DFT results

| crystal | symmetry | functional | result | measured |
|---|---|---|---|---|
| IrO6Ra3 | C2/m | r2SCAN | net moment 0.00 μB per atom | - |
| P4PdSi4 | P1 | r2SCAN | bulk modulus 97 GPa | - |
| ν-BO3Sm | - | r2SCAN | volume 11.8 Å³ per atom | BO3Sm (P1): volume = 11.80 Å³/atom (diffraction) |
| Ba2H7InO7 | C2/c | r2SCAN | field gradient Vzz (Ba) -3.54 ×10²¹ V/m²; field gradient's asymmetry (Ba) 0.99; quadrupole coupling size (Ba) 20.2 MHz; highest NQR line (Ba) 11.6 MHz; field gradient Vzz (In) -8.81 ×10²¹ V/m²; field gradient's asymmetry (In) 0.72 | - |